| Formula | Symmetry | Case | observed | Method | Remark | Result |
|---|---|---|---|---|---|---|
| lithium metazirconate | Cmmm | - | Li2ZrO3 (C2/c): formation enthalpy = -1762.3 kJ/mol (298 K) | DFT (r2SCAN) | - | formation energy -2.96 eV/atom |
| In2AlRbCl6 | R3 | - | - | hybrid DFT (HSE06) | - | calculated E_g^dir 4.387 eV; directionally averaged hole effective mass (harmonic mean) 2.105 m0; stiffness matrix element C11 17.73 GPa; stiffness matrix element C12 23.04 GPa; stiffness matrix element C13 11.77 GPa; stiffness matrix element C33 5.70 GPa |
| ilmenite-type magnesium metagermanate | R-3 | +1% uniaxial strain along [0001], other dimensions held | unstrained MgGeO3 (Pbca): optical gap = 5.68 eV (polycrystal, 295 K, diffuse reflectance) | DFT (PBEsol) | - | calculated band gap 3.85 eV |
| Al5NAs3Sb | Cm | - | - | DFT (r2SCAN) | - | formation energy -0.54 eV/atom |
| HfTi2VN4 | P3m1 | - | - | DFT (PBEsol) | - | stiffness matrix element C33 635.3 GPa; stiffness matrix element C44 99.84 GPa; Poisson's ratio (Hill) 0.280; v_L (polycrystal) 7.764 km/s; polycrystalline transverse sound velocity 4.292 km/s; Debye temperature (elastic) 670.0 K |
| HgNiYGe2 | I-4m2 | on the lattice of YNiHgSi2 | - | hybrid DFT (HSE06) | without LO-TO splitting | highest phonon wavenumber at q = 0 (without LO–TO splitting) 328 cm-1 |
| GaCuMg2Se4 | I-42m | +2.4% uniaxial strain along [110], other dimensions held | - | DFT (PBEsol) | doubtful | average high-frequency dielectric constant 7.455; n_avg (long-wavelength limit, mean over directions) 2.731 |
| Nb2Re3 | C2/m | - | - | DFT (PBEsol) | without LO-TO splitting | highest phonon wavenumber at q = 0 (without LO–TO splitting) 255 cm-1 |
| ordered Ge1.5Si1.5C | Pmm2 | at 3 GPa | - | DFT (PBEsol) | - | DOS near E_F (about ±0.2 eV) 0.079 states/eV per atom |
| NaLiSnO3 | C2 | - | - | DFT (LDA) | - | directionally averaged hole effective mass (harmonic mean) 2.317 m0 |
| In2AuNb | P4/mmm | - | - | DFT (PBEsol) | - | V/N 18.9 Å3/atom |
| cubic zinc peroxide | - | +1% biaxial strain in the (110) plane | - | DFT (r2SCAN) | - | static k value 10.2 |
| Mg3PbSe2Te2 | Amm2 | - | - | hybrid DFT (HSE06) | - | calculated band gap 2.39 eV |
| HfMoSi2C4 | P3m1 | - | - | MS-PBEl | - | V/N 12.4 Å3/atom |
| Mg2BaO3 | Immm | - | - | G0W0+BSE | - | lowest direct exciton binding energy 0.504 eV; refractive index at λ = 589 nm from the Bethe–Salpeter equation 1.992 |
| beryllium selenide | P4/nmm | -0.5% uniaxial strain along [100] | - | r2SCAN+D3(BJ) | - | strain energy E_s 0.189 meV/atom; uniaxial stress (tension positive) -0.660 GPa |